Calculated properties

At the DFT (r2SCAN) level, Ga4SbAs3 (Cm) shows an a-axis length of 15.19 Å, a b lattice parameter of 4.082 Å, a unit-cell parameter c of 7.059 Å, a mass density of 5.358 g/cm3, an average nearest-neighbor distance of 2.479 Å and a β angle of the conventional unit cell of 117.6 degrees.
At the DFT-PBEsol level, B$_{4}$BiAsSb$_{2}$ (Amm2) (+1.6% equibiaxial strain in (001)) shows a volume per atom of 17.6 Å³/atom.
According to rVV10, Pb4Cd2O4BrCl3 (P1) (+1.5% biaxial strain in the (010) plane) has a theoretical VBM–CBM gap of 2.13 eV.
According to r2SCAN+rVV10, V2Ru (P-3m1) has a density of electronic states g(E) within roughly 0.2 eV on either side of the Fermi level of 0.515 states/eV per atom.
According to rVV10, C38H40Cl6N6O2S2 (P-1) (at 1 GPa) has a longest center-to-vertex distance in the Cl coordination polyhedron of 1.788 Å.
Experimentally, unstrained Si3N4 (Fd-3m) has a band gap of 4.85 eV (powder, soft X-ray emission and absorption). According to DD-RSH-CAM, γ-trisilicon tetranitride (Fd-3m) (-1.5% equibiaxial strain in (111)) has a theoretical direct gap E$_{g}$,dir of 5.485 eV and a median energy of optical excitations of 12.94 eV.
At the HLE17 level, double perovskite strontium aluminum tantalate shows a median energy of optical excitations of 9.388 eV.
Measurements on NpCo2Ge2 (I4/mmm) find c = 9.556 Å (ThCr2Si2 type). At the DFT-PBEsol level, neptunium cobalt germanide (NpCo$_{2}$Ge$_{2}$) (I4/mmm) (remark: doubtful) shows a mass density of 10.93 g/cm3, an average nearest-neighbor distance of 2.450 Å, a unit-cell parameter c of 10.03 Å and a mean distance d$_{avg}$ of the 4 nearest atoms from the Co site of 2.305 Å.
At the DFT (r2SCAN) level, lanthanum ruthenium manganese silicide (LaRuMnSi$_{2}$) (I-4m2) shows a minimum optical phonon frequency ω$_{min}$ at the Γ point (imaginary modes negative) of 140.7 cm^-1.
According to DFT-PBEsol, intermetallic Ti$_{3}$Co$_{4}$Al (P4/mmm) has a volume per atom of 12.3 Å³/atom.
At the DFT (LDA) level, gold aluminum telluride (AuAlTe$_{2}$) (I-42d) shows a directionally averaged hole effective mass (harmonic mean) of 0.106 mₑ, an arithmetic mean of the Voigt and Reuss shear moduli of 18.39 GPa, a Young's modulus (Voigt–Reuss–Hill average) of 50.24 GPa, a second-order elastic constant C$_{11}$ of 79.08 GPa and a second-order elastic constant C$_{12}$ of 55.37 GPa.
According to mBEEF, intermetallic WRu$_{2}$Pt (Amm2) ((001) biaxial strain, ε$_{∥}$ = -3%, ε$_{⊥}$ = 0) has a density of electronic states g(E) within roughly 0.2 eV on either side of the Fermi level of 0.622 states/eV per atom, a strain energy of 65.51 meV/atom and an avg. in-plane stress (+ = tension) of -26.26 GPa.
When LiGaSe2 (Pna21) is measured, the density is 4.24 g/cm³ (single crystal, calculated from X-ray cell). According to DFT (r2SCAN), lithium gallium diselenide (P-4m2) has a mass density of 4.230 g/cm3, an average nearest-neighbor distance of 2.448 Å, an a-axis length of 3.907 Å, a unit-cell parameter c of 6.034 Å and a mean distance d$_{avg}$ of the 4 nearest atoms from the Li site of 2.510 Å.
At the DFT (r2SCAN) level, CoCuIn (I4mm) shows an enthalpy of formation of 0.28 eV/atom.
According to MACE-MPA-0 (machine-learned potential), RuCo$_{2}$NiRhAl$_{5}$ (Amm2) has a bulk modulus B$_{0}$ of 191 GPa.
At the PET-OMat-S (machine-learned potential) level, manganese molybdenum fluoride (MnMoF$_{6}$) (P6$_{3}$/mmc) (remark: without LO-TO splitting) shows an ω$_{max}$(Γ) of 681 cm^-1.